Computed values

Crystal & Space group & Functional & Remark & Result & lab value \\
\hline
AcMoO4 & I41/a, #88 & hybrid DFT (HSE06) & - & theoretical minimum direct energy gap 1.99 eV & - \\
Pt2ZrO6 & P-31m, #162 & DFT (r2SCAN) & - & theoretical minimum direct energy gap 1.97 eV; theoretical Eg (with SOC) 1.74 eV & - \\
Ba2Sb2O5 & P21/c, #14 & hybrid DFT (HSE06) & - & theoretical minimum direct energy gap 2.73 eV; theoretical Eg (with SOC) 2.73 eV; theoretical lowest direct bandgap including spin-orbit interaction 2.73 eV & - \\
LaSc(AsO4)2 & P-3m1, #164 & hybrid DFT (HSE06) & - & theoretical minimum direct energy gap 5.70 eV; theoretical Eg (with SOC) 5.66 eV & - \\
Na(H3PO4)(H2PO4) & P21/c, #14 & DFT (r2SCAN) & - & theoretical minimum direct energy gap 6.41 eV & - \\
Mn2(CO3)3 & P-1, #2 & hybrid DFT (HSE06) & - & theoretical minimum direct energy gap 2.48 eV & - \\
K6H2I3Cl & C2/m, #12 & r²SCAN+rVV10 & - & theoretical minimum direct energy gap 4.36 eV; theoretical Eg (with SOC) 4.21 eV & - \\
Na2B2S7 & C2/c & DFT (r2SCAN) & - & theoretical minimum direct energy gap 2.79 eV & - \\
SnO & Pmn21 & GW (G0W0@r²SCAN) & - & theoretical minimum direct energy gap 3.23 eV; quasi-particle pole strength at the valence band top 0.76; CBM quasiparticle weight Z 0.80; theoretical Eg (with SOC) 2.39 eV; theoretical lowest direct bandgap including spin-orbit interaction 3.14 eV & SnO (P4/nmm): smallest direct gap = 2.5 eV, band gap = 0.7 eV (indirect, optical absorption) \\
Na2Se2 & P63/mmc, #194 & hybrid DFT (HSE06) & - & theoretical minimum direct energy gap 1.42 eV; theoretical Eg (with SOC) 1.27 eV; theoretical lowest direct bandgap including spin-orbit interaction 1.27 eV & - \\
FrLuMnSe3 & Cmcm, #63 & hybrid DFT (HSE06) & - & theoretical minimum direct energy gap 3.10 eV; theoretical Eg (with SOC) 2.99 eV & - \\
K4IBr3 & Pm-3m & hybrid DFT (HSE06) & - & theoretical minimum direct energy gap 5.40 eV; theoretical Eg (with SOC) 5.13 eV; theoretical lowest direct bandgap including spin-orbit interaction 5.13 eV & - \\
orthorhombic GdCrO3 & - & hybrid DFT (HSE06) & - & theoretical minimum direct energy gap 4.47 eV & optical gap = 3.21 eV (from a Tauc plot for a direct gap, at an unstated temperature, by diffuse reflectance, on a powder) \\
DyYN2 & P4/mmm, #123 & hybrid DFT (HSE06) & 4f levels left out & theoretical minimum direct energy gap 0.97 eV & - \\
BaCaZnSe3 & Cmcm, #63 & hybrid DFT (HSE06) & - & theoretical minimum direct energy gap 2.89 eV; theoretical Eg (with SOC) 2.55 eV; theoretical lowest direct bandgap including spin-orbit interaction 2.84 eV & - \\
KCoS2 & P-3m1 & hybrid DFT (HSE06) & - & theoretical minimum direct energy gap 2.77 eV; theoretical Eg (with SOC) 2.17 eV & - \\
PdBr4Cl & P-1, #2 & hybrid DFT (HSE06) & - & theoretical minimum direct energy gap 1.50 eV & - \\
Ba2ScNpSe6 & P21/c & r²SCAN+rVV10 & - & theoretical minimum direct energy gap 0.46 eV; theoretical Eg (with SOC) 0.55 eV & - \\
Li4CuNBr2 & Immm, #71 & DFT (r2SCAN) & - & theoretical minimum direct energy gap 1.50 eV & - \\
Bi6O8S & R-3, #148 & hybrid DFT (HSE06) & - & theoretical minimum direct energy gap 3.18 eV; theoretical Eg (with SOC) 2.64 eV; theoretical lowest direct bandgap including spin-orbit interaction 2.95 eV & - \\
NpB2O6 & C2, #5 & hybrid DFT (HSE06) & - & theoretical minimum direct energy gap 3.66 eV & - \\
Fe2P2O7 & P-1, #2 & hybrid DFT (HSE06) & - & theoretical minimum direct energy gap 4.24 eV & - \\
CaCN2 & P21/c, #14 & hybrid DFT (HSE06) & - & theoretical minimum direct energy gap 5.43 eV; theoretical Eg (with SOC) 5.41 eV & - \\
Mn3In2Cl8 & C2/m, #12 & hybrid DFT (HSE06) & - & theoretical minimum direct energy gap 4.24 eV & - \\
K2Ag(CO3)2 & C2/m, #12 & hybrid DFT (HSE06) & - & theoretical minimum direct energy gap 1.88 eV & - \\
InGa2MoO6 & C2/c, #15 & hybrid DFT (HSE06) & - & theoretical minimum direct energy gap 1.90 eV & - \\
Na4BaCu3F12 & Im-3, #204 & hybrid DFT (HSE06) & - & theoretical minimum direct energy gap 5.93 eV & - \\
BaSmCuSe2S & Cmcm, #63 & hybrid DFT (HSE06) & 4f levels left out & theoretical minimum direct energy gap 2.15 eV & - \\
CaNiPtO4 & Imma, #74 & r²SCAN+U & - & theoretical minimum direct energy gap 1.57 eV; theoretical Eg (with SOC) 1.54 eV & - \\
Ag3OF & C2/m, #12 & hybrid DFT (HSE06) & - & theoretical minimum direct energy gap 1.31 eV; theoretical Eg (with SOC) 0.56 eV; theoretical lowest direct bandgap including spin-orbit interaction 1.30 eV & - \\
Ag3BiCl7 & Cm, #8 & hybrid DFT (HSE06) & - & theoretical minimum direct energy gap 0.89 eV; theoretical Eg (with SOC) 0.87 eV & - \\
Rb2K2ZnP2 & R-3m, #166 & hybrid DFT (HSE06) & - & theoretical minimum direct energy gap 1.64 eV; theoretical Eg (with SOC) 1.52 eV & - \\